First-principles data

When a slab model of the (100) surface of CdPb4Te5 (about 8 Å thick ({322} on the underlying cubic axes), with Se for the outermost Te) is calculated with r2SCAN, the calculated E_gap is 0.75 eV.

When a (010)-oriented surface of orthorhombic Hg2InRbTe4 (I222, No. 23) (4.4 Å film) is calculated with HISS+SOC, the calculated E_gap is 2.86 eV.

We ran HISS on a (010)-oriented surface of monoclinic MgO3Zn2 (Cc, No. 9) (14.5 Å film) and found that its calculated E_gap is 4.22 eV. When MgO3Zn2 (alloy, P63mc) is measured, the band gap is 3.99 eV (film, optical transmission).

We ran HSE12s on tetragonal FePt2 (I4/mmm, No. 139) and found that its calculated E_gap is 0.00 eV.